Ti2TeS3 in Pm by HSE06 hybrid DFT → theoretical band gap 0.00 eV
Sc₄MoRu₅ in P4/mmm, No. 123 by r2SCAN meta-GGA → theoretical band gap 0.00 eV
Na₃PaCl₇ in Cm, No. 8 by HSE06 hybrid DFT → theoretical band gap 3.28 eV
HfSnGe₂O₇ in C2, No. 5 by HSE06 hybrid DFT → theoretical band gap 4.06 eV
CsCaNpBr₆ in P3̄1c, No. 163 by HSE06 hybrid DFT → theoretical band gap 3.80 eV
LiNb₃O₈ in C2/c, No. 15 by HSE06 hybrid DFT → theoretical band gap 4.37 eV; vs experiment: LiNb3O8 (P21/c): band gap 3.71 eV (powder, diffuse reflectance)
Fe3Ni12Al in P4/mmm by r2SCAN meta-GGA → theoretical band gap 0.00 eV
monoclinic Lu₄Al₂O₉ by HSE06 hybrid DFT → theoretical band gap 5.83 eV
Cs₂InPuCl₆ in P2₁/c, No. 14 by r²SCAN+U → theoretical band gap 1.87 eV
NaInSnF6 in P42nm by r2SCAN meta-GGA → theoretical band gap 3.98 eV
alpha-Mn₂V₂O₇ in P1̄, No. 2 by HSE06 hybrid DFT → theoretical band gap 2.17 eV; vs experiment: Mn2V2O7 (beta, monoclinic thortveitite-like, C2/m): band gap 1.75 eV (powder, UV-vis diffuse reflectance)
alpha-USi₂ by r2SCAN meta-GGA → theoretical band gap 0.00 eV